DFT results

Crystal  Symmetry  System  Theory  Remark  Result  measured
H in Mo containing 10 ppm Ti at 250 °C  -  -  PBE with harmonic transition-state theory and trapping  -  log₁₀[D_app/(m² s⁻¹)] -8.219; log10 of the permeation coefficient in mol/(m·s·√Pa) -14.41  -
Na₂BiTaO₆ (sodium bismuth tantalum oxide)  R3, #146  -  r²SCAN+rVV10  -  magnetic moment per atom 0.0 μB per atom  -
Ta3Ru2CuSn3  Cc  (021) surface  DFT-r2SCAN  may be polar  surface formation energy 2.0 J m⁻²  -
delafossite CuAlO₂  R-3m, #166  gap: HSE06, wavelength: 589, thickness: 500  r²SCAN with independent particles and HSE06's gap  -  independent-particle electronic dielectric constant 4.59  electronic permittivity 3.6 (single crystal, along c, refractive index from interference fringes)
Tl₂SiF₆  Fm-3m, #225  -  DFT-r2SCAN  -  crystallographic density D_x 6.08 g/cm^3; formation energy ΔE_cp relative to the most competing phases -53 meV atom⁻¹; cohesive energy per atom 4.44 eV atom⁻¹  density 5.72 g/cm³
intermetallic UPt₂  Cmcm, #63  -  DFT-r2SCAN  -  atomic volume 20 Å³ per atom  volume 18.61 Å³/atom (diffraction)
KNaSiH₆  F-43m, #216  -  DFT-r2SCAN  -  atomic volume 12 Å³ per atom  -
Cd₃Sc₂O₆ (cadmium scandium oxide)  C2/m, #12  -  DFT-r2SCAN  -  magnetic moment per atom 0.0 μB per atom  -
YSeF  Pmmn, #59  -  HSE06+D3  -  magnetic moment per atom 0.0 μB per atom  -
Cr3+-doped Cs₂LiScCl₆ compressed to 8 GPa  -  -  VASP and PySCF (embedded CASSCF)  -  ⁴T_2 absorption energy 1.656 eV; energy difference between the ⁴T_2 absorption and emission maxima 0.274 eV; luminescence energy 1.382 eV  -
Mg–V_O pair (threefold O site) in polar-phase HfO₂ for Δμ(O) = −3.9 eV  -  -  VASP (PBEsol, Makov-Payne)  Fermi level 2 eV below the conduction edge  defect formation energy (DFE) 2.00 eV  -
RbLaBe4N4  P4/nbm  -  DFT-r2SCAN  -  theoretical energy band gap 2.1 eV  -
L12 NbIr₃  -  (221) surface  DFT-r2SCAN  -  surface formation energy 3.1 J m⁻²  -
CuAl₇As₈ (copper aluminum arsenide)  F-43m, #216  -  DFT-r2SCAN  -  theoretical energy band gap 0.0 eV  -
Hg₂ScTaO₆ (mercury scandium tantalum oxide)  R-3, #148  -  DFT-HSE06  -  theoretical energy band gap 2.9 eV  -
pyrite-type NiSe₂  Pa-3, #205  -  r²SCAN+rVV10  -  ΔH_f -0.3 eV atom⁻¹  formation enthalpy -108.9 kJ/mol (298 K, quoted from Gmelin's Handbook of Inorganic Chemistry)
ScHf₁₀N₁₂ (scandium hafnium nitride)  P3m1, #156  -  DFT-r2SCAN  -  crystallographic density D_x 12.24 g/cm^3; cohesive energy per atom 7.28 eV atom⁻¹; DOS at E_F 0.234 per eV per atom  -
Ag₃SBr  Fmm2, #42  (100) surface  the study of adsorption in HSE06+D4 (starting from r²SCAN's structures)  -  HSE06-D4 adsorption energy of CO -0.37 eV  -
germanium containing 10^20.35 gallium atoms per cm³, grown in a 10^−1 bar hydrogen atmosphere at 400 °C and then heat-treated at 300 °C  -  -  VASP (PBEsol with hybrid band edges)  in holes, at the solubility limit  log₁₀ of the upper limit on doping in cm⁻³ 20.12  -
CsYHgSe₃ (cesium yttrium mercury selenide)  Cmcm, #63  interstitial H  the study of a defect (r²SCAN+rVV10, against HSE06's band edges)  -  E_form (mid-gap Fermi level, growth conditions favoring the defect) 1.70 eV; E_f(H_i⁺, E_F = E_VBM) 0.52 eV  -
PbCdI₃ (lead cadmium iodide)  P-31m, #162  -  DFT-HSE06  -  theoretical energy band gap 1.4 eV  -
La₃Ac₂Ni₆Si₆ (lanthanum actinium nickel silicide)  I4/mmm, #139  spin polarization neglected  r²SCAN+rVV10  -  ΔH_f -0.7 eV atom⁻¹  -
ThNBr  P4/nmm, #129  -  r²SCAN+rVV10  -  theoretical energy band gap 2.9 eV  -
Sr in a 600 nm thick Ga₁₉In₁₇N₃₆ layer doped to 1 × 10¹⁷ cm⁻³  -  -  HSE06 with charge correction, band edges from PBE+U corrected to HSE06  -  defect level above the VBM 0.7970 eV  -
InSe with 20% GaSe, doped with 10^17 cm⁻³ Cd, grown at 325 °C with anion share 1  -  -  Ours   (r²SCAN)  -  log₁₀ of the hole density in cm⁻³ 16.92; chemical-potential supersaturation 0.350 eV  -
GaSb with 43% GaAs, doped with 10^19.18 cm⁻³ Be, grown at 400 °C with anion share 0.65  -  -  Ours   (r²SCAN)  -  log₁₀ of the hole density in cm⁻³ 19.18; log₁₀ solid solubility (cm⁻³) 20.18; chemical-potential supersaturation -0.343 eV  -
CsAc2Ag5Sn  P-6m2  -  DFT-r2SCAN  -  theoretical energy band gap 0.0 eV  -
TaWSi₄ (tantalum tungsten silicide)  P6₄22, #181  -  DFT-r2SCAN  -  magnetic moment per atom 0.0 μB per atom  -
Cs₂HgI₄ (cesium mercury iodide)  P2₁/m, #11  -  r²SCAN+rVV10  -  crystallographic density D_x 4.90 g/cm^3; formation energy ΔE_cp relative to the most competing phases -5 meV atom⁻¹; cohesive energy per atom 2.36 eV atom⁻¹  -
Pt2BeZn  Fm-3m  -  DFT-PBE  -  crystallographic density D_x 14.60 g/cm^3; formation energy ΔE_cp relative to the most competing phases 121 meV atom⁻¹; cohesive energy per atom 4.51 eV atom⁻¹; DOS at E_F 0.55 per eV per atom  -
LaRhP  I41md  -  r²SCAN+rVV10  -  magnetic moment per atom 0.0 μB per atom  -
MgAu₂I₄ (magnesium gold iodide)  I4₁/a, #88  -  r²SCAN+rVV10  -  crystallographic density D_x 6.01 g/cm^3; formation energy ΔE_cp relative to the most competing phases 58 meV atom⁻¹; cohesive energy per atom 2.66 eV atom⁻¹  -